Simulation summary

1. T′-La2CuO4 (I4/mmm), ε_biax = +3% in the (110) plane: LDA DOS within ~0.2 eV of EF 0.147 states/eV per atom, E_strain 22.23 meV atom⁻¹, average in-plane stress (σxx + σyy)/2 (tensile > 0) 8.244 GPa
2. PtO2 (P63mc), (0001) in-plane biaxial strain of +2%, no out-of-plane cell relaxation: GW (G0W0@r²SCAN) calculated band gap 2.53 eV [experiment: PtO2 (P-3m1): band gap 1.8 eV (nanostructure, quoted from Jin et al.)]
3. RaCaBr4 (C2/m): r²SCAN+D4 ⟨ε∞⟩ 3.197, directionally averaged long-wavelength refractive index 1.788
4. V4As2CN (P-3m1): PET-OMAD-S (machine-learned potential) lowest ω_opt(Γ) (< 0 if imaginary) 127.3 cm-1